{"compound": "Ni2PtPdGe2", "space_group": "P2_1/m, No. 11", "system": "2 + 2 superlattice", "method": "r2SCAN meta-GGA", "mean atomic volume [Å³/atom]": 13.5}
{"compound": "Sc2IrNi", "space_group": "Fm-3m", "method": "DFT-LDA", "D(E) averaged from about 0.4 eV below to about 0.4 eV above E_F [states/eV per atom]": 0.541}
{"compound": "ZrTiO4", "space_group": "Pmma", "system": "2 + 2 superlattice", "method": "HSE06 hybrid DFT", "calculated band gap [eV]": 3.62, "measured": "ZrTiO4 (alloy, Pbcn): band gap = 3.65 eV (diffuse reflectance at room temperature)"}
{"compound": "InHg2LiSe2S2", "space_group": "P-4, No. 81", "system": "2 + 2 superlattice", "method": "rSCAN", "calculated band gap [eV]": 1.00}
{"compound": "CsCl-type WTa", "method": "RPA@r²SCAN", "formation energy [eV/atom]": -0.09}
{"compound": "ScFeSiSe", "space_group": "C2/m", "system": "2 + 2 superlattice", "method": "HSE06 hybrid DFT", "magnetic moment [Bohr magnetons per atom]": 0.65}
{"compound": "MoSe2F", "space_group": "R-3m, No. 166", "method": "r2SCAN meta-GGA", "volumetric mass density [g cm⁻³]": 5.969, "average nearest-neighbour interatomic distance [Å]": 2.317, "lattice parameter a [Å]": 3.355, "lattice parameter c [Å]": 23.37, "mean Se NN distance [Å]": 2.240}
{"compound": "Ir3Si2", "space_group": "P-3m1, No. 164", "method": "r²SCAN-L", "D(E) averaged from about 0.4 eV below to about 0.4 eV above E_F [states/eV per atom]": 0.214}
{"compound": "MnV2Zr", "space_group": "P4/mmm, No. 123", "method": "DFT (PBEsol)", "calculated band gap [eV]": 0.00}
{"compound": "GaAlIn2N2As2", "space_group": "Pm, No. 6", "system": "1 + 1 superlattice", "method": "DFT (PBEsol)", "mean atomic volume [Å³/atom]": 18.8}
{"compound": "PdCoSi2", "space_group": "Pmn2_1, No. 31", "system": "2 + 2 superlattice", "method": "SOGGA", "D(E) averaged from about 0.4 eV below to about 0.4 eV above E_F [states/eV per atom]": 0.334}
{"compound": "WVBC", "space_group": "Pmm2, No. 25", "system": "2 + 2 superlattice", "method": "SCAN", "remark": "doubtful: it includes the strain energy of another functional's geometry", "formation energy [eV/atom]": -0.15}
{"compound": "TaTiNb4Mo6", "space_group": "Cmmm", "system": "2 + 2 superlattice", "method": "r2SCAN meta-GGA", "D(E) averaged from about 0.4 eV below to about 0.4 eV above E_F [states/eV per atom]": 0.871}
{"compound": "MoSnO4", "space_group": "I4_1md, No. 109", "method": "PBEsol+DMFT", "highest long-lived on-site d-electron moment in the paramagnetic (PM) phase [μ_B]": 1.758, "maximum instantaneous local moment of a d shell [μ_B]": 2.164}
{"compound": "cubic perovskite BZO", "method": "DFT (PBEsol)", "calculated band gap [eV]": 3.16, "measured": "band gap = 5.0 eV (perovskite, powder, optical spectroscopy)"}
{"compound": "Ni6SnMn", "space_group": "P4/mmm, No. 123", "system": "2 + 2 superlattice", "method": "MS-PBEl", "remark": "doubtful: it includes the strain energy of another functional's geometry", "formation energy [eV/atom]": -0.18}